DFT results

compound & symmetry & system & method & remark & result & lab value \\
\hline
indium gallium phosphide InGa$_{5}$P$_{6}$ & Cm & - & DFT-PBE & - & v$_{L}$ (polycrystal) 5.711 km s⁻¹; v$_{t}$ (polycrystal) 3.350 km s⁻¹; Debye temperature from elastic constants 396.0 K & - \\
Ge$_{2}$IrPt$_{3}$Si$_{2}$ & Pm & +2% biaxial strain in the (001) plane & DFT-PBE & - & lattice parameter a 5.722 Å; b 3.744 Å; cell parameter along the c axis 6.042 Å; ρ 12.56 g/cc; avg. NN distance r$_{NN}$ 2.453 Å; minimum distance from Pt to its nearest neighbors 2.398 Å & - \\
beta-N$_{4}$Si$_{3}$ & P6$_{3}$/m & +4.5% uniaxial strain along [11-20] & DFT-HSE06 & - & computed band gap 5.61 eV & unstrained N4Si3 (amorphous): band gap = 5.0 eV (approximate value) \\
C$_{2}$Ge$_{3}$PbSi$_{4}$ & R3m & - & rev-vdW-DF2 & - & computed band gap 0.00 eV & - \\
hexagonal diamond Si & - & -0.5% biaxial strain in the (10-10) plane & HSE06@PBE & - & computed lowest direct bandgap 1.577 eV & unstrained Si (phase not stated): smallest direct gap = 3.4 eV (4.2 K, at the Γ point) \\
ZrGeCl6 & P-31m & - & rev-vdW-DF2 & - & m$_{e}$* 2.36 m_e & - \\
Se$_{2}$Si & P4$_{2}$/mnm & - & DFT-PBEsol & - & ρ 4.901 g/cc; avg. NN distance r$_{NN}$ 2.406 Å; lattice parameter a 5.944 Å; cell parameter along the c axis 3.569 Å; average distance from the Si site to its 6 nearest neighbors 2.467 Å & Se2Si (Ibam): density = 3.65 g/cm³ \\
face-centered cubic Cd & - & - & DFT-PBE & - & electronic density of states near the Fermi level (within about 0.2 eV) 0.385 states/eV per atom; modulus of rigidity (Hill average) 5.80 GPa; E$_{VRH}$ 16.73 GPa; elastic stiffness c11 70.04 GPa; elastic stiffness c12 37.19 GPa; elastic stiffness c44 2.37 GPa & Cd (P63/mmc): shear modulus = 25 GPa (0 K); Cd (hcp, P63/mmc): Young's modulus = 62.6 GPa \\
magnesium zinc oxide Mg$_{3}$Zn$_{5}$O$_{8}$ & P3m1 & +4.5% shear strain between [11-20] and [0001] & PW91 & - & m$_{e}$* 0.24 m_e & - \\
zirconium ruthenium nitride ZrRuN$_{2}$ & R$\bar{3}$m & -1.5% uniaxial strain along [11-20] & HSE06@PBE & - & computed band gap 1.53 eV & - \\
Se$_{3}$TeW$_{2}$ & Cm & - & rVV10 & - & ΔH$_{f}$ -0.32 eV atom⁻¹ & - \\
FeCoB2 & Pmc21 & -2.4% biaxial strain in the (001) plane & DFT-PBEsol & - & volume 7.5 A^3/atom & - \\
PbSrTi2O6 & P4mm & - & DFT-PBEsol & doubtful & m$_{e}$* 0.69 m_e & - \\
Mo3VS7Se & Cm & +1.12% shear strain between [001] and [010] & GFN1-xTB (tight binding) & - & electronic density of states near the Fermi level (within about 0.4 eV) 0.409 states/eV per atom & - \\
tantalum arsenide TaAs & I4$_{1}$md & - & DFT-PBEsol & - & ΔH$_{f}$ -0.60 eV atom⁻¹ & - \\
BrCs$_{3}$I$_{2}$ & I4/mmm & -2.25% biaxial strain in the (001) plane & DFT-PBEsol & without LO-TO splitting & highest phonon wavenumber at q = 0 (without LO–TO splitting) 83 1/cm & - \\
titanium nickel silicide TiNiSi$_{2}$ & P4/mmm & +1.6% uniaxial strain along [001] & rSCAN & - & electronic density of states near the Fermi level (within about 0.2 eV) 0.465 states/eV per atom; average Fermi velocity 4.442 10⁵ m/s & - \\
intermetallic RuCuAl$_{4}$ & P4/mmm & - & DFT-PBEsol & - & lowest q = 0 optical phonon frequency ν$_{opt}$ (minus sign if imaginary) 110.7 1/cm & - \\
quartz (O$_{2}$Si) & P3$_{1}$21 & -2% uniaxial strain along [0001] & SevenNet-l3i5 (machine-learned potential) & - & volume 13.2 A^3/atom & unstrained O2Si (P3221): volume = 12.57 Å³/atom (diffraction) \\
Cd$_{3}$SeTe$_{2}$ & P6$_{3}$mc & - & PBE0@PBE & - & computed lowest direct bandgap 1.605 eV & - \\
hexagonal GaN & - & +1.5% biaxial strain in the (11-20) plane & DFT-PBEsol & - & strain energy 6.080 meV/atom; average in-plane normal stress (+ tensile, − compressive) 5.525 GPa & - \\
CGeSn$_{2}$ & P$\bar{4}$m2 & - & DFT-PBE & - & ρ 5.919 g/cc; avg. NN distance r$_{NN}$ 2.385 Å; lattice parameter a 3.964 Å; cell parameter along the c axis 5.749 Å; average distance from the Sn site to its 2 nearest neighbors 2.313 Å & - \\
intermetallic Cu$_{2}$AuAg & Pmm2 & +1% biaxial strain in the (001) plane & DFT-PBE & - & strain energy 1.785 meV/atom; average in-plane normal stress (+ tensile, − compressive) 1.753 GPa & - \\
Pt$_{2}$Se$_{4}$Te$_{2}$V & P$\bar{3}$m1 & - & PBE+D3(BJ) & - & volume 21.6 A^3/atom & - \\